Calculated properties

crystal	symmetry	functional	remark	result	observed
Sc$_{2}$GeTe$_{4}$	C2/m	DD-r²SCANH with spin-orbit coupling	-	difference between the lowest direct and fundamental band gaps (E$_{dir}$ − E$_{g}$) in DD-r2SCANH 0.06 eV	-
La$_{2}$Fe$_{2}$S$_{5}$	Cmc2$_{1}$	r2SCAN	-	volume per atom 20.7 Å3/atom	volume = 20.85 Å³/atom (diffraction)
AgCuInGaTe$_{4}$	I$\bar{4}$	r2SCAN	-	volume per atom 30.5 Å3/atom	-
YCoGa$_{3}$Ge	I4mm	r²SCAN, for the best-conducting or the mean polarisation	above a zero of ε1 at 1.08 eV that is too damped to count	energy ħω_pl of the lowest plasma resonance (highest-conductivity or mean polarisation) 15.16 eV	-
Na$_{2}$ZnSi$_{3}$O$_{8}$	P2$_{1}$	HSE06	-	high-frequency dielectric constant ε$_{∞}$ 2.38; frequency of the lowest Γ-point optical mode 76 cm⁻¹; maximum zone-center phonon frequency with LO-TO splitting 1176 cm⁻¹	-
Hf$_{2}$ZrC$_{2}$	R$\bar{3}$m	r2SCAN	-	E$_{form}$ -0.87 eV per atom	-
KInTe$_{2}$	I4/mcm	perturbation theory (r²SCAN)	-	high-frequency dielectric constant used as input to AMSET 6.9	-
MgHgSe$_{2}$	Pmn2$_{1}$	r²SCAN+rVV10	-	net magnetization 0.00 μB/atom	-